Calculated properties

Q: What does PBE give for rhombohedral Al2PCl (R-3m)?
A: The formation energy from the elements is -0.3 eV atom⁻¹.

Q: What does MACE-MPA-0 (machine-learned potential) give for Al4NAsSb2 (R3m)?
A: The formation energy from the elements is -0.2 eV atom⁻¹.

Q: What does PBEsol give for Mg5S4Se (R3m)?
A: The formation energy from the elements is -1.4 eV atom⁻¹.

Q: What does PBE give for orthorhombic SrMnCO2 (Pmmm) (remark: doubtful: it includes the strain energy of another functional's geometry)?
A: The formation energy from the elements is -1.0 eV atom⁻¹.

Task: estimate the SCAN result for ε-MoO3 (remark: doubtful: it includes the strain energy of another functional's geometry).
Answer: formation energy from the elements -2.1 eV atom⁻¹
When MoO3 (Pnma) is measured, the formation enthalpy is -745.3 kJ/mol, or -1.931 eV/atom (298 K, Kubaschewski thermochemical tables).

Q: What does PBE+D3(BJ) give for rhombohedral GaAl6As7 (R3m) (remark: doubtful: it includes the strain energy of another functional's geometry)?
A: The formation energy from the elements is -0.4 eV atom⁻¹.

Task: estimate the PBE result for orthorhombic Ga3N2As (Imm2) (remark: doubtful: it includes the strain energy of another functional's geometry).
Answer: formation energy from the elements -0.1 eV atom⁻¹

Task: estimate the LDA result for rhombohedral KNbO3 (relaxed from R3m) (remark: doubtful: it includes the strain energy of another functional's geometry).
Answer: formation energy from the elements -2.9 eV atom⁻¹
Experiment gives KNbO3 (orthorhombic perovskite, Amm2) a formation enthalpy of -1336 kJ/mol (powder, 298 K, oxide melt solution calorimetry with thermochemical cycle).

Q: What does rev-vdW-DF2 give for rhombohedral Ca2N (R-3m) (remark: doubtful: it includes the strain energy of another functional's geometry)?
A: The formation energy from the elements is -0.9 eV atom⁻¹.

Q: What does AM05 give for orthorhombic Zr2NiAuIn (Cmmm) (remark: doubtful: it includes the strain energy of another functional's geometry)?
A: The formation energy from the elements is -0.6 eV atom⁻¹.

Q: What does revTPSS give for tetragonal Pt4AgCuIn2 (P4/mmm) (remark: doubtful: it includes the strain energy of another functional's geometry)?
A: The formation energy from the elements is -0.3 eV atom⁻¹.

Task: estimate the PBE result for tetragonal Sr2ZrTiO6 (P4mm).
Answer: formation energy from the elements -3.2 eV atom⁻¹